According to SevenNet-l3i5 (machine-learned potential), AlAsO4 (Cmcm) has a bulk modulus K of 96 GPa. Experimentally, AlAsO4 (low-quartz type, P3121) has a bulk modulus of 36 GPa (single crystal, single-crystal X-ray diffraction in diamond-anvil cell).